Simulation summary

Calculations on trigonal CeSrO3 (space group P3m1, no. 156) with DFT-PBE yield a lattice parameter a of 3.862 angstrom, a cell parameter along the c axis of 6.083 angstrom, a crystallographic density Dx of 5.828 g/cm3, an average distance from each atom to its closest neighbor of 2.309 angstrom, a d_min(Ce–first shell) of 2.146 angstrom and a distance from cerium to the furthest atom in its first coordination sphere of 2.566 angstrom. In experiments on CeSrO3 (orthorhombic perovskite, Pnma), the density is 5.81 g/cm³ (298 K, theoretical density from lattice parameters, X-ray diffraction).
With DFT-PBE, we obtain for monoclinic ordered CoGe1.75Si0.25 (space group C2, no. 5) (uniaxial [100] strain of +0.75%) a lattice parameter a of 10.92 angstrom, a length of lattice vector b of 5.629 angstrom, a cell parameter along the c axis of 5.629 angstrom, a crystallographic density Dx of 7.412 g/cm3, an average distance from each atom to its closest neighbor of 2.444 angstrom and a d_min(Si–first shell) of 2.422 angstrom.
Calculations on rhombohedral NaScF4 (space group R-3m, no. 166) with DFT-PBE yield a lattice parameter a of 3.775 angstrom, a cell parameter along the c axis of 18.48 angstrom, a crystallographic density Dx of 3.145 g/cm3, an average distance from each atom to its closest neighbor of 2.151 angstrom, a d_min(F–first shell) of 2.005 angstrom and a distance from fluorine to the furthest atom in its first coordination sphere of 2.666 angstrom.
With DFT-PBEsol, we obtain for Nb2CN (space group P3m1) (-1.5% biaxial strain in the (0001) plane) a lattice parameter a of 3.217 angstrom, a cell parameter along the c axis of 5.889 angstrom, a crystallographic density Dx of 6.663 g/cm3, an average distance from each atom to its closest neighbor of 2.015 angstrom, a d_min(Nb–first shell) of 2.011 angstrom and a distance from niobium to the furthest atom in its first coordination sphere of 2.083 angstrom.
With DFT-PBE, we obtain for orthorhombic Ga6P5As (space group Pmm2, no. 25) a lattice parameter a of 3.923 angstrom, a length of lattice vector b of 11.77 angstrom, a cell parameter along the c axis of 5.535 angstrom, a crystallographic density Dx of 4.212 g/cm3, an average distance from each atom to its closest neighbor of 2.390 angstrom and a d_min(P–first shell) of 2.378 angstrom.
Calculations on spinel Ni2FeS4 with DFT-PBEsol yield a lattice parameter a of 9.244 angstrom, a crystallographic density Dx of 5.070 g/cm3, an average distance from each atom to its closest neighbor of 2.135 angstrom, a d_min(S–first shell) of 2.084 angstrom and a distance from sulfur to the furthest atom in its first coordination sphere of 2.265 angstrom. As measured, Ni2FeS4 (Fd-3m) has a = 9.464 Å (violarite, spinel type, 298 K, X-ray diffraction) and a density of 4.725 g/cm³ (violarite, spinel type, 298 K, X-ray diffraction).
With DFT-PBEsol, we obtain for orthorhombic AlIn2P2As (space group Imm2, no. 44) a lattice parameter a of 4.115 angstrom, a length of lattice vector b of 12.28 angstrom, a cell parameter along the c axis of 5.808 angstrom, a crystallographic density Dx of 4.453 g/cm3, an average distance from each atom to its closest neighbor of 2.441 angstrom and a d_min(As–first shell) of 2.471 angstrom.
Calculations on tetragonal WO3 (space group P4/ncc) with DFT (r2SCAN) yield a lattice parameter a of 5.244 angstrom and a crystallographic density Dx of 7.082 g/cm3. As measured, WO3 (P4/ncc) has a = 5.288, c = 7.863 Å (diffraction). As measured, WO3 (P21/c) has a density of 7.3 g/cm³.
Calculations on SnGePb6 (space group P-42m) (at 6 GPa) with DFT-PBEsol yield a lattice parameter a of 6.395 angstrom, a cell parameter along the c axis of 6.502 angstrom, a crystallographic density Dx of 8.958 g/cm3, an average distance from each atom to its closest neighbor of 2.722 angstrom and a ⟨dNN⟩ (Pb site, 4-fold coordination) of 2.806 angstrom.
Calculations on calcite-type CdCO3 ((0001) in-plane biaxial strain of +4.5%) with DFT-PBEsol yield a lattice parameter a of 5.183 angstrom, a cell parameter along the c axis of 15.13 angstrom, a crystallographic density Dx of 4.880 g/cm3, an average distance from each atom to its closest neighbor of 1.509 angstrom, a d_min(C–first shell) of 1.300 angstrom and a distance from carbon to the furthest atom in its first coordination sphere of 1.300 angstrom. In the lab, unstrained CdCO3 (calcite type, R-3c) shows a = 4.923, c = 16.287 Å. In the lab, unstrained CdCO3 (otavite, R-3c) shows a density of 5 g/cm³.
Calculations on tetragonal Pd5B (space group I4/mmm, no. 139) (uniaxial [110] strain of +1.2%) with DFT-PBE yield a lattice parameter a of 3.134 angstrom, a cell parameter along the c axis of 17.53 angstrom, a crystallographic density Dx of 10.47 g/cm3, an average distance from each atom to its closest neighbor of 2.260 angstrom, a d_min(B–first shell) of 1.970 angstrom and a distance from boron to the furthest atom in its first coordination sphere of 2.228 angstrom.
Calculations on orthorhombic Ti2PbCaO6 (space group Pmm2, no. 25) (uniaxial [010] strain of -1.5%) with DFT-PBEsol yield a lattice parameter a of 3.744 angstrom, a length of lattice vector b of 7.458 angstrom, a cell parameter along the c axis of 4.556 angstrom, a crystallographic density Dx of 5.729 g/cm3, an average distance from each atom to its closest neighbor of 1.956 angstrom and a d_min(O–first shell) of 1.754 angstrom.